GW (G0W0 from PBE) run on tetragonal GaBAs2 (P-4m2, tetragonal), (001)-plane biaxial strain: +2% finished: computed band gap = 1.16 eV
HSE06@PBE run on Ga4As3P (P-43m) finished: computed band gap = 1.59 eV [experiment: Ga4As3P (alloy, F-43m): band gap = 1.72 eV (film, photoluminescence)]
HSE06@PBE run on defect chalcopyrite HgGa2Te4 finished: computed band gap = 1.43 eV
DFT-LDA run on rock-salt LaSb, -3% biaxial (001) strain at constant perpendicular cell length finished: computed band gap = 0.00 eV [experiment: unstrained LaSb (NaCl type, Fm-3m): band gap = 0 eV (a metal, no gap)]
HSE06@PBE run on wurtzite BP, +1% [0001] uniaxial strain finished: computed band gap = 1.67 eV [experiment: unstrained BP (F-43m): band gap = 2.0 eV (298 K)]
HSE06@PBE run on antifluorite Be2C, (001)-plane biaxial strain: -3% finished: computed band gap = 1.70 eV
WC run on cubic KTaO3 (Pm-3m, cubic) finished: computed band gap = 2.11 eV [experiment: band gap = 3.5 eV (powder, diffuse reflectance)]
GW (G0W0 from PBE) run on tetragonal SiS2, (001)-plane biaxial strain: -3% finished: computed band gap = 4.05 eV